crystal; space group; case; method; remark; result; lab value
CoPt2Cu3; P3m1; -; WC; doubtful: it includes the strain energy of another functional's geometry; formation energy -0.02 eV/atom; -
Zn2TeSe; P3m1; -; PBE+D3; -; mean electron effective mass 0.09 m_e; -
polar orthorhombic ZrO2; -; -; PBEsol; -; "density 6.070 g/cm³; mean distance to the nearest neighbour 2.068 Å; lattice constant a 5.258 Å; lattice constant b 5.054 Å; lattice constant c 5.074 Å; mean distance from Zr to its 7 nearest neighbours 2.156 Å"; "a = 5.26, b = 5.068, c = 5.077 Å (diffraction, on the paper's own axes); ZrO2 (monoclinic, P21/c): density = 5.65 g/cm³"
SnSSe; -; sheet, two layers, turned 180°, Se over Se; PBE+D3(BJ); doubtful; electron affinity 5.54 eV; -
VTe2; -; sheet; PET-OMat-S (machine-learned potential); doubtful: it includes the strain energy of another functional's geometry; formation energy -0.31 eV/atom; -
Eu4SeSTe2; P4/mmm; 1 + 1 superlattice; PBE; -; net magnetic moment 3.50 μB/atom; -
In2GaP2Sb; P3m1; -; PBE; -; theoretical band gap 0.00 eV; -
AlAs; -; -; LDA; -; "shear modulus (Hill average) 42.79 GPa; Young's modulus (Hill average) 107.7 GPa; elastic constant C11 113.2 GPa; elastic constant C12 54.92 GPa; elastic constant C44 55.39 GPa"; shear modulus = 42.4 GPa, Young's modulus = 116 GPa, C11 = 119.3 GPa (zinc blende, 300 K), C12 = 57.2 GPa (zinc blende, 300 K), C44 = 59.5 GPa (zinc blende, 300 K)
TaW2; Fmmm; -; PBEsol; -; formation energy -0.07 eV/atom; -
In2TeSe; -; sheet, two layers, parallel, Se over a hollow; r²SCAN; doubtful; electron affinity 4.10 eV; -
MoSe2; -; sheet, two layers, parallel, Se over Se; HSE06@PBE; -; theoretical smallest direct gap 2.099 eV; -
FeCoPdPtB4; P1; 2 + 2 superlattice; LDA; -; mean distance from Pd to its 4 nearest neighbours 2.221 Å; -
Sn2SSe; P3m1; -; PBEsol; -; volume 26.3 Å³/atom; -
CoO2; -; sheet, two layers, turned 180°, O over Co; PBE+D3(BJ); -; "lattice constant a 2.806 Å; mean distance to the nearest neighbour 1.871 Å; height between the outermost atoms 6.347 Å; spacing of the two layers' centres 4.471 Å"; -
Mn2NiCuBi2; P-4m2; -; SevenNet-0 (machine-learned potential); -; bulk modulus 83 GPa; -
ScGaAlBP4; P1; 2 + 2 superlattice; PET-OMAD-S (machine-learned potential); -; bulk modulus 78 GPa; -